Computed values

## tetragonal Zn4MgO5 (I4/mmm, no. 139), +1.5% biaxial strain in the (100) plane, other dimensions held
GW (G0W0@r2SCAN) results
calculated direct gap E_g,dir: 3.796 eV
measured: Zn0.8Mg0.2O (alloy, Fm-3m): smallest direct gap = 4.73 eV (film, abstract says band gap)

## tetragonal RbCs3Se2 (P-4m2, no. 115)
PET-OMAD-S (machine-learned potential) results
remark: without LO-TO splitting
highest Γ-point phonon frequency: 104 cm⁻¹

## SrCa5Te6 (C2/m)
MACE-MPA-0 (machine-learned potential) results
lowest ω_opt(Γ) (< 0 if imaginary): 64.69 cm⁻¹

## trigonal W2S3Te (P3m1, no. 156), +2% uniaxial strain along [11-20]
PET-OMat-S+D3(BJ) (machine-learned potential) results
mean atomic volume: 19.3 Å3/atom

## CaZr2Ir2 (I4/mmm), +3% biaxial strain in the (001) plane
mBEEF results
mean atomic volume: 22.6 Å3/atom

## orthorhombic tin triphosphide (Pmm2, no. 25)
WC results
DOS within ~0.2 eV of E_F: 0.375 states/eV per atom

## hexagonal Si3N (P6322, no. 182)
HSE06 hybrid DFT results
formation enthalpy: 0.94 eV/atom

## rhombohedral Cu2Sc2C (R-3m, no. 166)
PET-OMat-S (machine-learned potential) results
mean atomic volume: 15.6 Å3/atom

## monoclinic NbTaO2Br4I2 (Cm, no. 8)
rVV10 results
mean atomic volume: 28.0 Å3/atom

## monoclinic silicon ditelluride (P21/c, no. 14)
HSE06+D3(BJ) results
calculated electronic band gap: 1.39 eV

## tetragonal BaSrSi (P42/mmc, no. 131)
DFT (PBEsol) results
formation enthalpy: -0.31 eV/atom

## trigonal Mg2SrN2 (P-3m1, no. 164), +1% biaxial strain in the (0001) plane
HSE06 hybrid DFT results
calculated direct gap E_g,dir: 2.792 eV

## rhombohedral RhNaF6 (R-3, no. 148), -2.4% biaxial strain in the (0001) plane
r2SCAN meta-GGA results
remark: without LO-TO splitting
highest Γ-point phonon frequency: 653 cm⁻¹

## orthorhombic AlY2Si2 (Immm, no. 71), +0.5% biaxial strain in the (001) plane
r2SCAN meta-GGA results
remark: without LO-TO splitting
highest Γ-point phonon frequency: 358 cm⁻¹

## tetragonal AgLaSi (I41md, no. 109)
TASK results
DOS within ~0.2 eV of E_F: 0.459 states/eV per atom

## Zn4LaCd (P4/mmm)
HSE06 hybrid DFT results
calculated electronic band gap: 0.00 eV

## tetragonal CdNaKS2 (I-4m2, no. 119)
r2SCAN meta-GGA results
remark: doubtful
harmonic mean of the directional hole effective masses: 0.879 m₀

## Cu2CdSiSeTe3 (Cm)
r2SCAN+rVV10+SOC results
remark: doubtful
CBM effective mass: 0.22 m₀

## Ta2NbAsN2 (Amm2)
r2SCAN+D3(BJ) results
formation enthalpy: -0.94 eV/atom

## trigonal GaB2N2As (P3m1, no. 156), on the lattice of GaB2N2P
HSE06 hybrid DFT results
DOS within ~0.4 eV of E_F: 0.096 states/eV per atom

## trigonal Ga6N2P3As (P3m1, no. 156)
MACE-MPA-0 (machine-learned potential) results
remark: without LO-TO splitting
highest Γ-point phonon frequency: 504 cm⁻¹

## Sc3Ag2Zn3 (P-62m)
PET-OMAD-S (machine-learned potential) results
remark: without LO-TO splitting
highest Γ-point phonon frequency: 237 cm⁻¹

## SrMg5Te6 (C2/m)
r2SCAN meta-GGA results
remark: without LO-TO splitting
highest Γ-point phonon frequency: 268 cm⁻¹

## BaPdZn2Ge (Imm2), at 2 GPa
rev-vdW-DF2 results
DOS within ~0.2 eV of E_F: 0.408 states/eV per atom

## tetragonal copper aluminum disulfide (P-4m2, no. 115), at 3 GPa
sX-LDA results
calculated electronic band gap: 2.88 eV
measured: CuAlS2 (I-42d) at ambient pressure: band gap = 3.5 eV (optical absorption and thermoreflectance)

## tetragonal Cu4Cd4As3P (I4mm, no. 107)
DFT (PBEsol) results
mean atomic volume: 17.1 Å3/atom

## graphite (carbon) (P63/mmc, no. 194), +3.6% shear strain between [11-20] and [0001]
rVV10 results
lowest ω_opt(Γ) (< 0 if imaginary): 43.60 cm⁻¹

## trigonal TiSi4C5 (P3m1, no. 156)
DFT-LDA results
mean atomic volume: 10.7 Å3/atom

## cubic Pd2P (Fm-3m, no. 225)
DFT (PBEsol) results
lowest ω_opt(Γ) (< 0 if imaginary): 166.0 cm⁻¹
electron-phonon coupling parameter: 0.789
electron mean free path at 300 K: 4.554 nm

## orthorhombic PtIrMoW (Pmmm, no. 47)
r2SCAN meta-GGA results
formation enthalpy: -0.28 eV/atom

## monoclinic Al2Sc2GeO8 (C2/m, no. 12)
r2SCAN+D3(BJ) results
CBM effective mass: 0.65 m₀

## β-beryllium nitride, +1.2% biaxial strain in the (0001) plane
DFT (PBEsol) results
lowest ω_opt(Γ) (< 0 if imaginary): 218.7 cm⁻¹